1. celestine (strontium sulfate) (Pnma, #62), (001) slab, film 10.3 angstroms in thickness: HSEsol calculated min. direct gap 6.875 eV
2. LaPtPdIn (P-6m2), Au substituting for Pt, 1 in 8: BLYP mean density of states in a window of roughly ±0.4 eV centred on E_F 0.515 states/eV per atom
3. Sb6SeTe8 (C2/m, #12), sheet, 1-layer slab: HISS VBM depth below vacuum 5.32 eV
4. YSc2In3N6 (Pmmm, #47), substitutional As on the N site (As_N) (next to 4 In and 2 Sc), substitution level 1/24: PET-OMat-S+D3(BJ) (machine-learned potential) ΔE_sub 2.87 eV
5. L12 Ni3Sn (Pm-3m, #221), substitutional Na on the Ni site (Na_Ni), substitution level 1/24: PBEsol ΔE_sub 1.94 eV
6. Ba6Ag5Ga (C2/m, #12): rev-vdW-DF2 mean density of states in a window of roughly ±0.4 eV centred on E_F 0.760 states/eV per atom
7. CaB2SnO6 (R-3, #148), neutral H interstitial defect (H_i), 40-atom simulation cell, with respect to the elemental phases: MACE-MPA-0+D3(BJ) (machine-learned potential) ΔE_f 0.58 eV
8. ScAg5 (Amm2): SevenNet-l3i5 (machine-learned potential) volume per atom 18.4 Å³/atom
9. TiPtS3O (Cm, #8): PBEsol mean density of states in a window of roughly ±0.4 eV centred on E_F 0.444 states/eV per atom
10. VB2 (vanadium diboride) (P-3m1, #164), substitutional Te on the B site (Te_B), substitution level 1/36: PBEsol ΔE_sub 11.52 eV
11. Ir2Ni (Immm), (100) surface, 12.1 Å film: LDA (VWN) calculated energy gap 0.00 eV
12. TaGaOCl4 (P1, #1): rev-vdW-DF2 calculated energy gap 1.90 eV
13. β-cristobalite silica (I-42d, #122), substitutional Ir on the Si site (Ir_Si), with 6.25% iridium: PBEsol total spin magnetic moment of the cell 3 μ_B, largest atomic spin magnetic moment 1.363 μ_B
14. Zn2CdS3 (Cmc21, #36): PBEsol ΔH_f -0.76 eV/atom
15. ordered LaRh2Ge1.5Si0.5 (P-4m2, #115), neutral Ge vacancy defect (Vac_Ge) (5-fold site), cell size N_atoms = 30: r2SCAN mean outward relaxation of the nearest neighbours around the defect 0.074 Å, displacement d_max of the most displaced host atom 0.423 Å
16. Mg2Zn4Se4STe (Cm, #8): r2SCANh (remark: doubtful: it includes the strain energy of another functional's geometry) alloy formation enthalpy from the Cm parent compounds Mg2Zn4Se5Te and Mg2Zn4S5Te 2.909 meV/atom
17. Nb6WIr (Amm2): rev-vdW-DF2 (remark: doubtful: it includes the strain energy of another functional's geometry) ΔH_f -0.22 eV/atom
18. Ti8MoSi3C3 (P1, #1), dopants on nearby sites: optPBE-vdW (remark: doubtful: it includes the strain energy of another functional's geometry) pairwise interaction energy ΔE_int (positive = repulsive) 0.029 eV
19. Ca2LuSbO6 (R-3, #148), (11-20) slab, film 5.7 angstroms in thickness: PBEsol VBM depth below vacuum 5.84 eV
20. VW5N6 (P-6m2, #187), substitutional C on the N site (C_N) (site 1 of 3), substitution level 1/24: rMS-RPBEl (remark: doubtful: it includes the strain energy of another functional's geometry) ΔE_sub -0.93 eV
21. Zr3Pd2Al (P4/mmm), Ta substituting for Zr (next to 4 Al, 4 Pd and 4 Zr), 1 in 12: HSE06 ΔE_sub 0.81 eV
22. LiTaO2 (P63/mmc, #194), (11-20) slab, film 4.3 angstroms in thickness: HSE06 (remark: doubtful: it includes the strain energy of another functional's geometry) surface energy γ 2.35 J/m²
23. CoPS (cobalt phosphosulfide) (Pmn21, #31), (010) slab, film 4.4 angstroms in thickness: HISS electron affinity 5.15 eV
24. Mg2ZrO4 (C2/m, #12), (010) slab, film 5.0 angstroms in thickness: HSE06 surface energy γ 1.69 J/m²
25. MgCu2SiS4 (Pmn21, #31), substitutional Cr on the Cu site (Cr_Cu), substitution level 1/8: RS-DDH calculated largest eigenvalue gap in the neighborhood of the Fermi level 2.206 eV, calculated energy of the lowest unoccupied state relative to the highest occupied state 2.206 eV, total spin magnetic moment of the cell 5 μ_B, largest atomic spin magnetic moment 3.974 μ_B [observed: undoped MgCu2SiS4 (orthorhombic, Pmn21): band gap 3.2 eV]
26. Bi4YIn3O12 (P1, #1): MACE-MPA-0 (machine-learned potential) ΔH_f -1.78 eV/atom
27. Na3Ca2TaO6 (Fddd, #70), substitutional S on the O site (S_O) (site 1 of 2), substitution level 1/12: HSE06 ΔE_sub 3.15 eV
28. epsilon-nickel nitride, substitutional Zn on the Ni site (Zn_Ni), substitution level 1/18: r2SCAN+rVV10 ΔE_sub 0.20 eV
29. wurtzite-derived Mg2PN3, substitutional In on the Mg site (In_Mg), substitution level 1/16: HSE06 calculated largest eigenvalue gap in the neighborhood of the Fermi level 2.782 eV, calculated energy of the lowest unoccupied state relative to the highest occupied state 0.896 eV, total spin magnetic moment of the cell 1 μ_B, largest atomic spin magnetic moment 0.173 μ_B [observed: undoped Mg2PN3 (Cmc21): optical gap 5.0 eV (at an unstated temperature, by diffuse reflectance spectroscopy)]
30. Mg4La2PtAg (Amm2), (010) surface, 8.8 Å film: PET-OMat-S (machine-learned potential) surface energy γ 0.82 J/m²
31. ordered Mg0.5Zn0.5Hf0.5Zr0.5 (P4mm, #99), substitutional W on the Hf site (W_Hf), substitution level 1/8: BLYP mean density of states in a window of roughly ±0.4 eV centred on E_F 0.761 states/eV per atom
32. ordered Hf0.5Zr0.5TaSe4 (Cm, #8), substitutional vanadium on the Ta site (site 2 of 2), substitution level 1/4: PBEsol+DMFT largest paramagnetic-state d-shell local moment at long times 2.213 μ_B, largest instantaneous d-shell magnetic moment 2.569 μ_B